Computed values

According to DFT-PBEsol, Na3SeO4F (space group P-43m) has a volume per atom of 14 Å3/atom.
According to HSE06+D3(BJ), Cd5HgS4Se2 (space group C2, monoclinic) has a volume per atom of 22 Å3/atom.
According to DFT-r2SCAN, CsRb2SbF6 (space group R3, rhombohedral) has a volume per atom of 22 Å3/atom.
According to vdW-DF-C09, Mg2NF (space group I41/amd, tetragonal) (at p = 10 GPa) has a volume per atom of 10 Å3/atom. In experiments on Mg2NF (I41/amd) at ambient pressure, the volume is 11.00 Å³/atom (diffraction).
According to DFT-PBEsol, CsBr2 (cesium bromide) (space group C2/m, monoclinic) has a volume per atom of 43 Å3/atom.
At the DFT-HSE06 level, MgZr2N (magnesium zirconium nitride) (space group C2/m, monoclinic) (remark: doubtful) shows a volume per atom of 18 Å3/atom.
According to DFT-HSE06, BaAsF (space group Cmcm, orthorhombic) (-2% equibiaxial strain in (001)) has a volume per atom of 23 Å3/atom.
At the r2SCAN+rVV10 level, MoCu3 intermetallic (space group Pmm2, orthorhombic) shows a volume per atom of 13 Å3/atom.